Crystal, Symmetry, Case, Method, Remark, Result, expt.
Al2O3, Pna21, -2% biaxial strain in the (001) plane, r2SCAN meta-GGA, -, "hole effective mass (harmonic mean over directions) 2.439 mₑ; total energy per atom referenced to zero strain 10.81 meV/atom; average in-plane normal stress (+ tensile, − compressive) -9.843 GPa", -
KNbO3, Amm2, started as Pm, MACE-MPA-0+D3(BJ) (machine-learned potential), -, E − E(P4mm) -1.18 meV/atom, -
V2S2SeTe, P3m1, -, vdW-DF-cx, -, mean density of states in a window of roughly ±0.2 eV centred on EF 0.552 states/eV per atom; electron spin polarization in an energy window around EF -8.65 %; largest single-site spin moment (m_max) 0.856 μ_B, -
AsF5, I4/m, -, PET-OMat-S+D3(BJ) (machine-learned potential), -, incompressibility 19 GPa, -
Tl3AsS3, R3m, external pressure of 1.5 GPa, GLLB-SC, -, theoretical energy band gap 1.35 eV, -
Cr4S3Se3, R3, -, DFT (PBEsol), -, volume 17.0 Å³ per atom, -
TiZr2S6, -, "free-standing 2D crystal, uniaxial strain εyy = -2.4%, y in-plane and ⊥ shortest lattice vector", r2SCAN meta-GGA, -, ionization potential (IP) 6.30 eV, -
Sr2TiRuO6, I4/m, +1.6% biaxial strain parallel to (001), SevenNet-0 (machine-learned potential), -, volume 12.6 Å³ per atom, -
rock-salt CaO, Fm-3m, -, DFT (PBE), -, εs 16.3, static permittivity 11.8 (NaCl type)
CuMn2S4, Fd-3m, external pressure of 1.5 GPa, DFT (PBEsol), -, volume 15.5 Å³ per atom, -
orthorhombic GeS, Pnma, -, rev-vdW-DF2, -, mass density 4.155 g/cc; mean nearest-neighbor separation 2.458 Å; a 10.60 Å; b lattice parameter 3.687 Å; c 4.281 Å; average of the 3 shortest interatomic distances from the S site 2.464 Å, "density 4.24 g/cm³ (orthorhombic, single crystal, calculated from X-ray cell), a = 10.481, b = 3.646, c = 4.299 Å (diffraction, on the paper's own axes)"
WGeSi, I4mm, "(001) biaxial strain, ε∥ = +1.5%, ε⊥ = 0", DFT (PBEsol), -, "mean density of states in a window of roughly ±0.2 eV centred on EF 0.148 states/eV per atom; total energy per atom referenced to zero strain 10.11 meV/atom; average in-plane normal stress (+ tensile, − compressive) 7.350 GPa; mean Fermi speed 4.554 10⁵ m/s", -
fluorite-type NiSi2, -, -, DFT (PBEsol), -, elastic stiffness c44 74.89 GPa, -
WMo2VS8, P3m1, +3% [11-20] uniaxial strain, PBE+D3(BJ), -, net magnetization 0.07 Bohr magnetons per atom, -
Ge2Sc2Te5, P-3m1, -, rVV10, -, a 4.235 Å; c 17.25 Å; mass density 5.413 g/cc; mean nearest-neighbor separation 2.957 Å; shortest center-to-vertex distance in the Ge coordination polyhedron 3.015 Å; distance from Ge to its farthest first-shell neighbor 3.045 Å, -
CsScSeTe, Pmm2, -, DFT (PBE), -, theoretical minimum direct band gap 1.676 eV, -
Ta2W2Mo3, C2/m, -, EAM (force field), -, volume 16.3 Å³ per atom, -
Ga2AlP2As, P3m1, -, MACE-MPA-0+D3(BJ) (machine-learned potential), -, elastic stiffness c44 35.62 GPa; polycrystalline Poisson's ratio ν (Hill average) 0.299; estimated Vickers hardness (empirical correlation) 6.188 GPa; longitudinal sound speed in the polycrystalline material 5.979 km s⁻¹; shear sound speed (polycrystalline) 3.204 km s⁻¹; Debye temperature ΘD from the average sound velocity 385.9 K, -
Ga3AlO6, Cm, -2.4% [010] uniaxial strain, DFT (PBE), doubtful, hole effective mass (harmonic mean over directions) 3.958 mₑ, -
NbVP2, Imm2, -1.5% biaxial strain parallel to (001), DFT (PBE), -, distance from V to its farthest first-shell neighbor 2.429 Å; (001) out-of-plane strain 1.460 %, -
GaAlSe3, R3c, on the lattice of InAlSe3, DFT (PBE), -, mean nearest-neighbor separation 2.642 Å; average of the 6 shortest interatomic distances from the Ga site 2.703 Å, -
InBNP, P-6m2, external pressure of 1 GPa, PBE+D3(BJ), -, a 3.413 Å; c 6.475 Å; mass density 4.338 g/cc; mean nearest-neighbor separation 1.970 Å; average of the 3 shortest interatomic distances from the In site 1.970 Å, -
KNbCl6, F-43m, -, PBE+D3(BJ), without LO-TO splitting, highest optical phonon frequency at Γ 362 cm-1, -
Ni2CN, P4/mmm, -, DFT-LDA, -, volume 7.9 Å³ per atom, -